First-principles data

Formula & Symmetry & Case & measured & Functional & Cell volume per atom [Å^3/atom] \\
\hline
CuGaO2 & P3m1 & - & CuGaO2 (R-3m): volume 11.32 Å³/atom (diffraction) & r2SCAN+D3(BJ)-ATM & 11.8 \\
ZnGeN2 & P-6m2 & - & ZnGeN2 (Pna21): volume 11.40 Å³/atom (diffraction) & LDA & 12.2 \\
TiSiO4 & Cmmm & (010) biaxial strain, ε = +1% & - & rigid-ion Morse (force field) & 9.5 \\
Li2HfWO6 & R3 & ε_[0001] = +2.4%, uniaxial & - & PBE & 11.0 \\